Q: What does DFT (PBEsol) give for BaSr3Cl4Br4 (I4mm)?
A: The static dielectric constant is 8.3.

Q: What does DFT (PBEsol) give for CaF2-type cobalt disilicide (-3% axial strain in the [111] direction)?
A: The resistivity times mean free path, ρλ (in the basal plane) is 9.249 10⁻¹⁶ Ω m², the resistivity times mean free path, ρλ (along c) is 8.983 10⁻¹⁶ Ω m², the energy relative to the unstrained cell is 10.04 meV/atom and the uniaxial stress, positive in tension is -8.210 GPa.

Task: estimate the DFT (PBEsol) result for Sc2InAlN4 (Cmmm).
Answer: bulk modulus 209 GPa

When BaRh2B2 (I4/mmm) is measured, the volume is 17.24 Å³/atom (diffraction).
Q: What does r2SCAN meta-GGA give for BaRh2B2 (I4/mmm)?
A: The volume is 17.5 Å³ per atom.

Q: What does DFT (PBEsol) give for GaAsSSe3 (P1) (in the InAsSSe3 lattice) (remark: without LO-TO splitting)?
A: The highest zone-center phonon is 365 cm⁻¹.

Q: What does PET-OMat-S (machine-learned potential) give for Zr2TiNbN4 (P3m1)?
A: The shear modulus (Hill average) is 119.8 GPa, the Young's modulus (Hill average) is 309.7 GPa, the elastic constant C11 is 455.9 GPa, the elastic constant C12 is 152.8 GPa, the elastic constant C13 is 133.5 GPa and the elastic constant C33 is 495.5 GPa.

Q: What does PET-OMat-S (machine-learned potential) give for Au4SiP (R-3m)?
A: The formation energy is 0.10 eV per atom.

Q: What does MVS give for Sn4ZnTe5 (I4)?
A: The density of states within about 0.2 eV of the Fermi level is 0.100 states/eV per atom.

When ZrO2 (P21/c) is measured, the band gap is 5.5 eV.
Task: estimate the HSE06 hybrid DFT result for anatase-type zirconium(IV) oxide.
Answer: theoretical band gap 5.57 eV

Task: estimate the HSE06 hybrid DFT result for BaSrHgP2 (Cmc2_1).
Answer: theoretical smallest direct gap 1.039 eV

Task: estimate the r2SCAN meta-GGA result for Sc6O (P-31m).
Answer: density of states within about 0.2 eV of the Fermi level 1.439 states/eV per atom

Task: estimate the r2SCAN meta-GGA result for Sr2FeO2F2 (I4/mmm).
Answer: magnetic moment 0.54 μB per atom